Computed values

r2SCAN run on LaYSeS (R3m) finished: volume = 24.7 Å³/atom
r2SCAN run on zinc-blende GaN (F-43m, no. 216), 12 GPa (remark: without LO-TO splitting) finished: highest zone-center phonon = 590 cm-1 [experiment: GaN (F-43m) at ambient pressure: highest zone-centre phonon = 552 cm⁻¹]
HSE06 run on Sn2Ca4Te7Se (Pm, no. 6) finished: formation energy = -1.06 eV/atom
PBEsol run on Cu2SrO3 (Cmmm, no. 65), 15 GPa finished: change in volume = -12.44 %
r2SCAN run on SrPbSn2O6 (R3), -1.6% uniaxial strain along [0001] finished: static dielectric constant = 13.9
HSE12s run on Cu3AlCo6W2 (I4mm, no. 107) (remark: doubtful: the cell isn't fully relaxed) finished: density of states within about 0.4 eV of the Fermi level = 0.316 states/eV per atom, spin polarisation near the Fermi level = -7.54 %, largest spin moment on one atom = 2.058 μB
r2SCAN run on ZnGaCu (P4/nmm, no. 129) finished: formation energy = -0.01 eV/atom
MACE-MPA-0 (machine-learned potential) run on ZnPb4S3Se2 (R3m, no. 160) (remark: without LO-TO splitting) finished: highest zone-center phonon = 249 cm-1
MACE-MPA-0 (machine-learned potential) run on AgPrO (P4/nmm, no. 129) finished: shear modulus (Hill average) = 27.83 GPa, Young's modulus (Hill average) = 72.99 GPa, elastic constant C11 = 107.9 GPa, elastic constant C12 = 49.46 GPa, elastic constant C13 = 42.97 GPa, elastic constant C33 = 95.24 GPa
r2SCAN run on RaSrSe2 (R-3m) finished: lowest optical phonon at the zone centre (negative if imaginary) = 71.25 cm⁻¹
r2SCAN run on SrPbN2 (I-42d) finished: formation energy = -0.04 eV/atom
revM11 run on MgZn3Se4 (P3m1) finished: computed band gap = 7.09 eV
PBEsol run on PbB2HfSe6 (R-3, no. 148) finished: computed band gap = 0.99 eV
PBEsol run on Ga4CO4 (Cmc2_1, no. 36) finished: formation energy = -1.38 eV/atom
r²SCAN-L run on orthorhombic SnS (Pnma, no. 62), 1.5 GPa finished: volume = 24.4 Å³/atom [experiment: SnS (Pnma) at ambient pressure: volume = 24.19 Å³/atom (diffraction)]
r2SCAN run on BaPdTe2O6 (C2/c) finished: static dielectric constant = 8.9